DFT results

Crystal	Space group	System	Theory	Volume [Å^3/atom]	observed
titanium niobium nitride TiNbN2	C2/m	-0.8% uniaxial strain along [100]	LDA	9.7	-
rock-salt YN	Fm-3m	-1.6% biaxial strain in the (001) plane	PBEsol	13.9	unstrained YN (Fm-3m): volume 14.65 Å³/atom (diffraction)
hafnium zirconium tin sulfide HfZrSnS6	P3m1	+2.25% biaxial strain in the (0001) plane	PBE+D3(BJ)	22.7	-
ruthenium cobalt nickel silicide RuCoNiSi6	P3m1	-	PBE	13.8	-
Cd3ZnS3Se	R3m	+2.4% biaxial strain in the (10-10) plane	PBE	26.0	-
titanium tin oxide TiSnO4	Pnc2	-1.6% uniaxial strain along [010]	PBEsol	11.2	-
K6NbSbSe8	R3	-	PBE	34.0	-
tantalum chromium nitride Ta7CrN8	P-3m1	-	PBEsol	10.3	-
wurtzite zinc telluride	-	-	PET-OMAD-S (machine-learned potential)	28.0	volume 27.59 Å³/atom (diffraction)
InGa4P3As2	R3m	-	GFN1-xTB (tight binding)	23.4	-
strontium lead tin oxide SrPbSn2O6	I-42m	-1% uniaxial strain along [110]	PBE	13.8	-
B2 CuZr	-	+0.5% uniaxial strain along [110]	LDA	16.1	-
GeSi7C8	P3m1	-	CHGNet 0.3.0 (machine-learned potential)	10.7	-
Ge2STe	P4/mmm	-	PBE	23.9	-
ilmenite-type MnSnO3	R-3	-	MACE-MPA-0 (machine-learned potential)	12.6	volume 12.02 Å³/atom (diffraction)
Mg4SnSiO8	F-43m	-	rigid-ion Morse (force field)	10.8	-
SnSTe	P3m1	at 6 GPa	PBE+D3(BJ)	23.3	-
ZrGeSi2O8	P3m1	-	PBE	21.4	-
marcasite-type ruthenium diantimonide	-	-2% biaxial strain in the (001) plane	rev-vdW-DF2	21.8	unstrained RuSb2 (Pnnm): volume 21.05 Å³/atom (diffraction)
CoAl2 intermetallic	P-3m1	at 8 GPa	LDA	12.3	-
lanthanum titanium molybdenum nitride La2TiMoN4	P-6m2	-	PBEsol	12.6	-
Ge3Si5	Cmm2	-	Tersoff (force field)	21.0	-
hafnium niobium nitride HfNb3N4	Pm-3m	-	WC	10.8	-
molybdenum chromium nitride Mo5CrN6	C2/m	-	SevenNet-0 (machine-learned potential)	10.0	-